DFT results

Q: What does r2SCAN give for Ni₆As₇ [P6̄m2, no. 187]?
A: The density is 7.50 g/cm³, the energy above competing phases is 40 meV/atom, the cohesive energy is 3.95 eV/atom and the states at Fermi level is 0.46 per eV per atom.

When LaLuO3 (Pnma) is measured, the optical gap is 5.6 eV (at an unstated temperature, on a single crystal).
Task: estimate the HSE06 result for LaLuO₃ (lanthanum lutetium oxide) [Pnma, no. 62].
Answer: calculated band gap 6.37 eV

Q: What does r2SCAN give for Zr3Fe3SiP2 [P-62m]?
A: The formation energy is -0.95 eV/atom.

Q: What does HSE06 give for LaVO₄ (lanthanum orthovanadate) [I4₁/a, no. 88]?
A: The magnetic moment is 0.00 μB/atom.